| Compound | Space group | Case | Method | Calculated min. direct gap [eV] | observed |
|---|---|---|---|---|---|
| RbNaLi2O2 | Pmn21 | under uniaxial strain of +1.2% in the [001] direction | PBE+D4 | 1.670 | - |
| Mg3ZnO4 | Pm-3m | -4.5% strain along the [111] axis, no transverse cell relaxation | HSE06@PBE | 5.065 | - |
| strontium aluminum niobate | P4/mmm | -3% (100) biaxial strain | PBEsol | 0.895 | - |
| GaAlO3 | R-3 | - | HSE06@PBE | 5.957 | GaAlO3 (alloy, R-3c): band gap 6.45 eV (film, XPS energy-loss onset) |
| rock-salt LiCl | Fm-3m | +3% biaxial strain in the (111) plane, other dimensions held | HSE06 | 7.359 | unstrained LiCl (rock salt, Fm-3m): band gap 9.4 eV (mostly low-temperature values) |
| Rb2Au2I5Cl | Cm | - | mBJ | 0.680 | - |
| Sr2HfSnO6 | Fm-3m | pressurized to 6 GPa | SCAN | 5.185 | - |
| Pb2ZrHfO6 | P4mm | - | PBEsol | 2.565 | - |